Calculated properties

| formula | symmetry | case | functional | remark | result | expt. |
|---|---|---|---|---|---|---|
| LiGaSSe | #24 | - | DFT-PBEsol | - | average ε_∞ 5.550; zero-frequency electronic refractive index (directional average) 2.356 | - |
| Mg2SnZnO4 | #25 | - | DFT (LDA) | - | average ε_∞ 5.858; zero-frequency electronic refractive index (directional average) 2.420 | - |
| monoclinic Cu2SiS3 | - | +3% biaxial strain parallel to (001), zero out-of-plane strain | r2SCAN+D3(BJ) | - | average ε_∞ 7.774; zero-frequency electronic refractive index (directional average) 2.788 | - |
| silicon(IV) oxide | #122 | - | DFT-PBEsol | - | average ε_∞ 2.238; zero-frequency electronic refractive index (directional average) 1.496; birefringence Δn (n_e − n_o) 0.004 | SiO2 (phase not stated): size of the birefringence 0.009; SiO2 (quartz): refractive index 1.544 (at 589 nm, single tabulated index); SiO2 (α-quartz, P3121): electronic permittivity 2.4 |
| LaAgF4 | #123 | - | DFT-PBEsol | - | average ε_∞ 2.828; zero-frequency electronic refractive index (directional average) 1.681; birefringence Δn (n_e − n_o) -0.017 | - |
| MgZn4Se5 | I-4 | - | r2SCAN+D4 | - | average ε_∞ 5.881; zero-frequency electronic refractive index (directional average) 2.425; birefringence Δn (n_e − n_o) -0.001 | - |
| Ca2SF2 | #139 | - | DFT-r2SCAN | - | average ε_∞ 3.608; zero-frequency electronic refractive index (directional average) 1.899; birefringence Δn (n_e − n_o) -0.157 | - |
| Rb2TeCl6 | I4/m | - | DFT-r2SCAN | - | average ε_∞ 3.162; zero-frequency electronic refractive index (directional average) 1.778; birefringence Δn (n_e − n_o) 0.000 | Rb2TeCl6 (Fm-3m): refractive index 1.867 (powder, at 589 nm, grain immersion in white light) |
| LuSbO4 | #15 | - | DFT-PBEsol | - | average ε_∞ 4.678; zero-frequency electronic refractive index (directional average) 2.163 | - |
| ordered Cs0.5Rb0.5K2TeH | #139 | ε = -4.5% along [110], all other strain components zero | DFT-r2SCAN | - | average ε_∞ 3.675; zero-frequency electronic refractive index (directional average) 1.917 | - |
| Sr2TaNO3 | Cmcm | -2.4% biaxial strain in the (010) plane | DFT-PBEsol | doubtful | average ε_∞ 5.962; zero-frequency electronic refractive index (directional average) 2.442 | - |
| MgTe | F-43m | - | DFT (LDA) | - | average ε_∞ 5.619; zero-frequency electronic refractive index (directional average) 2.370; birefringence Δn (n_e − n_o) 0.000 | - |
| Ca2SnSe2S | #44 | - | DFT-r2SCAN | - | average ε_∞ 8.931; zero-frequency electronic refractive index (directional average) 2.988 | - |
| CsZn2BO3Cl2 | #155 | - | LDA+U | - | average ε_∞ 2.546; zero-frequency electronic refractive index (directional average) 1.595; birefringence Δn (n_e − n_o) 0.002 | - |
| Ag2AcScSe4 | P2/m | - | DFT-PBEsol | doubtful | average ε_∞ 10.94; zero-frequency electronic refractive index (directional average) 3.308 | - |
| ZrSnTe4 | #82 | - | DFT-r2SCAN | doubtful | average ε_∞ 9.509; zero-frequency electronic refractive index (directional average) 3.084 | - |
| La4Se3SCl4 | #6 | +1.2% isotropic strain within the (001) plane | DFT-PBEsol | doubtful | average ε_∞ 7.050; zero-frequency electronic refractive index (directional average) 2.655 | - |
| Na2CdGeS4 | #121 | - | DFT-r2SCAN | - | average ε_∞ 4.901; zero-frequency electronic refractive index (directional average) 2.214; birefringence Δn (n_e − n_o) 0.275 | - |
| KCd2InSe2S2 | #42 | - | r2SCAN+D3(BJ) | - | average ε_∞ 5.408; zero-frequency electronic refractive index (directional average) 2.325 | - |
| Cd3SbClI2 | #6 | - | EV93 | doubtful | average ε_∞ 5.248; zero-frequency electronic refractive index (directional average) 2.291 | - |
| NaCuC2 | #123 | -0.5% uniaxial deformation along [100] | DFT-PBEsol | doubtful | average ε_∞ 4.904; zero-frequency electronic refractive index (directional average) 2.215 | - |
| cesium metaniobate | #99 | - | DFT (LDA) | - | average ε_∞ 4.267; zero-frequency electronic refractive index (directional average) 2.066; birefringence Δn (n_e − n_o) -0.301 | - |
| CuAlSTe | #9 | +3% isotropic strain within the (001) plane | DFT-PBEsol | doubtful | average ε_∞ 8.880; zero-frequency electronic refractive index (directional average) 2.980 | - |
| Al2In2P2AsSb | P1 | - | DFT-PBEsol | doubtful | average ε_∞ 11.49; zero-frequency electronic refractive index (directional average) 3.390 | - |